## Al2B4N5As (space group Amm2)
PBE+D3(BJ) results
density: 2.617 g/cm³
mean distance to the nearest neighbour: 1.495 Å
lattice constant a: 6.325 Å
lattice constant b: 8.110 Å
lattice constant c: 5.992 Å
mean distance from the As site to its 3 nearest neighbours: 2.200 Å

## HfP2S6 (space group Fdd2, no. 43), +1% biaxial strain in the (001) plane, other dimensions held
HSE06@PBE results
computed band gap: 3.43 eV

## SnZnCu2S3Se (space group C2, no. 5)
r²SCAN results
electron effective mass: 0.09 electron masses

## Pd2ThGe2 (space group I4/mmm, no. 139)
r²SCAN results
volume: 18.9 Å³ per atom

## tantalum disulfide (TaS2) (space group P63mc, no. 186)
PBE+D3(BJ) results
density: 7.282 g/cm³
mean distance to the nearest neighbour: 2.466 Å
lattice constant a: 3.302 Å
lattice constant c: 23.68 Å
mean distance from the S site to its 3 nearest neighbours: 2.467 Å
measured: TaS2 (hexagonal, P63/mmc): density = 6.86 g/cm³

## LiCsH4SO5 (space group Cm, no. 8), +3% biaxial strain in the (001) plane
PBE results
electron effective mass: 0.98 electron masses

## Gd2AuBi4 (space group P-4m2)
PW91 results
magnetic moment: 2.03 μB per atom

## rutile tin dioxide (space group P42/mnm, no. 136), -1.5% uniaxial strain along [001]
LDA results
volume: 12.1 Å³ per atom
measured: unstrained SnO2 (P42/mnm): volume = 11.91 Å³/atom (diffraction)